Calculated properties

| Compound | Symmetry | System | observed | Method | Remark | Result |
|---|---|---|---|---|---|---|
| calcium arsenide (CaAs3) | C2/m | - | - | TPSS | doubtful: it includes the strain energy of another functional's geometry | E_form -0.63 eV/atom |
| NiAs-type IrSn | - | (10-10) slab, 3.5 Å thick | - | DFT-PBE | - | E_vac − EF 4.54 eV |
| lanthanum bismuth iodide (LaBiI6) | - | neutral missing Bi atom (v_{Bi}) in a sheet, 32 atoms per supercell | - | DFT-PBE | - | net spin magnetisation per cell 3 μB; maximum local spin moment 0.315 μB |
| LaYNb2O8 | C2 | neutral O vacancy (site 1 of 4), 24-atom cell, from the pure elements | - | DFT-PBEsol | - | formation energy E_f 5.76 eV |
| rock salt BaO | - | - | band gap 3.95 eV | PBE0@PBE | - | computed band gap 4.28 eV |
| perovskite KZnF3 | - | - | - | PBEsol0 | - | computed max. energy gap near EF 6.853 eV; computed gap between the highest occupied and lowest unoccupied levels 6.853 eV |
| In2GaAlSb4 | Pmm2 | - | - | DFT-PBEsol | - | mean atomic volume 31.7 Å³ per atom |
| NiSe2 | Pa-3 | neutral Ni-on-Se antisite, 24-atom cell, Ni-rich | - | DFT-PBE | doubtful: it includes the strain energy of another functional's geometry | formation energy E_f 0.89 eV |
| intermetallic Ag2CuAl2 | Immm | (001) slab, 13.6 Å thick | - | DFT-PBE | - | mean distance to the closest neighbouring atom 2.671 Å; extent of the slab's atomic coordinates along the surface normal 12.04 Å; minimum interatomic distance 2.626 Å |
| intermetallic Cd5In3 | P3m1 | Mg incorporated on the Cd sublattice (Mg_{Cd}) (site 4 of 5), dopant: Mg, 20% | - | PBE+D3(BJ) | - | N(E) within ~0.4 eV of EF 0.397 states/eV per atom |
| Ta3Ge5Si | C2 | (001) slab, 6.8 Å thick | - | DFT-PBEsol | doubtful: it includes the strain energy of another functional's geometry | γ_surf 1.97 J/m2 |
| HfZrGe4Si2O16 | C2/m | - | - | SevenNet-l3i5 (machine-learned potential) | - | bulk elastic modulus 223 GPa |
| intermetallic NiPt | R-3m | (11-20) slab, 5.4 Å thick | - | CHGNet 0.3.0 (machine-learned potential) | - | γ_surf 1.52 J/m2 |
| SiGe | P3m1 | Bi substituting for Ge, 1 in 18 | - | DFT-PBEsol | doubtful | ΔE_sub 1.41 eV |
| ε-Ag3Sn | Pmmn | Zn substituting for Ag (site 1 of 2), 8.33% Zn | - | DFT-PBEsol | doubtful: the k-mesh, or the interpolation on it, may be too coarse | N(E) within ~0.4 eV of EF 0.255 states/eV per atom |
| intermetallic MgAg2Al | Fm-3m | (110) slab, 6.9 Å thick | - | rev-vdW-DF2 | - | computed band gap 0.00 eV |
| scandium vanadium germanide (ScVGe4) | F222 | (110) slab, 8.8 Å thick | - | MACE-MPA-0 (machine-learned potential) | - | γ_surf 1.14 J/m2 |
| PbSbO2Br | I4mm | - | PbSbO2Br (alloy, I4/mmm): band gap 2.67 eV (UV/Vis diffuse reflectance) | DFT-HSE06 | - | computed band gap 2.26 eV |
| scotlandite (PbSO3) | - | (010) slab, 8.1 Å thick | - | HSE06@PBE | - | computed band gap 3.65 eV |
| indium gallium phosphide (In2GaP3) | P3m1 | Ge incorporated on the In sublattice (Ge_{In}) (site 2 of 2), 1 out of 8 | - | LAK | - | computed max. energy gap near EF 1.300 eV; computed gap between the highest occupied and lowest unoccupied levels 0.000 eV |
| NaAuCu2Hg2I8 | F222 | - | - | DFT-PBEsol | - | direction-averaged hole mass mh (harmonic mean) 0.480 m0 |
| double perovskite Cs2AgInF6 | Fm-3m | (110) surface, 9.6 Å film | - | PBE+D3 | doubtful: it includes the strain energy of another functional's geometry | γ_surf 0.51 J/m2 |
| ordered Cd0.5Zn0.5Se | Pmc2_1 | (010) slab, 14.4 Å thick | - | DFT-PBEsol | - | γ_surf 0.34 J/m2 |
| strontium hafnium titanium oxide (Sr2HfTiO6) | I4/m | - | - | DFT-PBE | - | mean atomic volume 13.1 Å³ per atom |
| hexagonal CdTe | - | (10-10) slab, 16.2 Å thick | - | bond-order (force field) | - | γ_surf 0.49 J/m2 |
| Ge2ZrTiO8 | I-4 | - | - | DFT-PBEsol | - | highest Γ-point phonon frequency of the simulation cell 771.0 cm⁻¹ |
| BN | F-43m | (110) slab, 9.0 Å thick | BN (cubic, F-43m): electron affinity -0.3 eV | DFT (LDA) | - | CBM depth below vacuum 4.70 eV |
| bismuth ruthenium oxide (BiRuO3) | R3c | neutral missing Ru atom (v_{Ru}), 30 atoms per supercell | - | DFT-PBEsol | doubtful | N(E) within ~0.4 eV of EF 0.645 states/eV per atom |
| sodium rhenium iodide (Na2ReI6) | R-3 | - | - | rev-vdW-DF2 | - | E_form -0.80 eV/atom |
| magnesium vanadium oxide (MgV2O6) | C2/m | - | volume 11.28 Å³/atom (diffraction) | DFT-PBEsol | - | mean atomic volume 13.2 Å³ per atom |
| gudmundite (FeSbS) | - | - | - | HSEsol | - | computed band gap 1.39 eV |
| ordered Hf0.25Ti0.75 | Pmmm | (110) slab, 4.9 Å thick | - | PET-MAD-S 1.6 (machine-learned potential) | - | γ_surf 1.86 J/m2 |